Computed values

As measured, InNa (Fd-3m) has a volume of 24.63 Å³/atom (diffraction). According to PBE, rhombohedral InNa in R-3m has a cell volume per atom of 27.9 A^3/atom.